According to DFT-HSE06, K2CuFe2(SH)S3 (Aem2) has a theoretical energy band gap of 2.5 eV.
At the DFT-HSE06 level, AgCsF3 (I4/mcm, #140) shows a theoretical energy band gap of 2.0 eV.
According to r2SCAN+rVV10, CoCuFeS4Zn (P2221, #17) has a theoretical energy band gap of 0.4 eV.
According to DFT-r2SCAN, B4CdHf3 (P-6m2, #187) has a theoretical energy band gap of 0.0 eV.
According to r2SCAN+rVV10, MgSiCO5 (Pmmn) has a theoretical energy band gap of 5.2 eV.
According to r2SCAN+rVV10, Au4O10Pb2 (C2/m, #12) has a theoretical energy band gap of 0.9 eV.
According to DFT-r2SCAN, ScHf2N (C2221) has a theoretical energy band gap of 0.0 eV.
According to DFT-r2SCAN, BiGaO3 (P21/m, #11) has a theoretical energy band gap of 2.1 eV.
At the r2SCAN+U level, O'3-NaNiO2 shows a theoretical energy band gap of 0.7 eV.
At the DFT-HSE06 level, BiIrO6PtRh (C2, #5) shows a theoretical energy band gap of 1.5 eV.
According to DFT-HSE06, SV (Pmmn, #59) has a theoretical energy band gap of 2.2 eV.
According to DFT-r2SCAN, C4Fe8ScSi4Tb3 (C2/c, #15) (remark: 4f levels left out) has a theoretical energy band gap of 0.0 eV.
At the PBE0 level, Cs2F5La (Cmcm, #63) shows a theoretical energy band gap of 8.8 eV.
At the r2SCAN+rVV10 level, AgGaO2Sn (C2/m, #12) shows a theoretical energy band gap of 0.0 eV.
At the DFT-r2SCAN level, La2AlWN5 (I4mm) shows a theoretical energy band gap of 0.0 eV.
At the DFT-HSE06 level, Fe2MnNi6O16Si3 (R3m, #160) shows a theoretical energy band gap of 2.2 eV.
According to r2SCAN+rVV10, Ge2S6Te (P21/c, #14) has a theoretical energy band gap of 2.0 eV.
At the r2SCAN+rVV10 level, Fe2S5SbSc (P-1, #2) shows a theoretical energy band gap of 0.0 eV.
Experimentally, AlF3 (R-3c) has a band gap of 11.0 eV (approximate value). According to DFT-HSE06, AlF3 (Fd-3m) has a theoretical energy band gap of 10.4 eV.
In the lab, Cd0.4Zn0.6O (alloy, wurtzite, P63mc) shows an optical gap of 2.95 eV (direct, electrodeposited polycrystalline film, optical transmission). According to DFT-r2SCAN, Cd2O5Zn3 (Pmn21, #31) has a theoretical energy band gap of 0.0 eV.
Experimentally, Al2MgS4 (Pnma) has an optical gap of 4.33 eV (at 13 K, by optical absorption, on a single crystal). According to r2SCANh, Al2MgS4 (Pna21, #33) has a theoretical energy band gap of 4.7 eV.
At the r2SCAN+rVV10 level, Fe2SBr2 (C2/m) shows a theoretical energy band gap of 0.0 eV.
At the DFT-r2SCAN level, Ag2Hf2O5 (C2/m, #12) (spin-paired calculation) shows a theoretical energy band gap of 2.3 eV.
According to DFT-r2SCAN, CdTe5Zn4 (P21, #4) has a theoretical energy band gap of 1.7 eV.
According to DFT-r2SCAN, F6OSi2 (R-3, #148) has a theoretical energy band gap of 8.2 eV.
According to DFT-r2SCAN, Ru3Tc (Pmm2, #25) has a theoretical energy band gap of 0.0 eV.
At the DFT-r2SCAN level, Ca2CuN3Zn2 (C2/m, #12) (spin-paired calculation) shows a theoretical energy band gap of 0.1 eV.
At the r2SCAN+rVV10 level, BiGa2O5 (Pc) shows a theoretical energy band gap of 0.3 eV.
At the DFT-HSE06 level, Ba2Fe2MnO11ScSm2 (P21, #4) (remark: 4f levels left out) shows a theoretical energy band gap of 2.8 eV.
At the DFT-HSE06 level, Cd5Fe8Ga6Mn2S28 (I-42m, #121) shows a theoretical energy band gap of 1.7 eV.
When CaO3Ti (Pnma) is measured, the band gap is 3.5 eV (powder). At the r2SCANh level, cubic perovskite CaO3Ti shows a theoretical energy band gap of 3.2 eV.
At the r2SCAN+rVV10 level, AuO6SbZn2 (P2/m, #10) shows a theoretical energy band gap of 1.1 eV.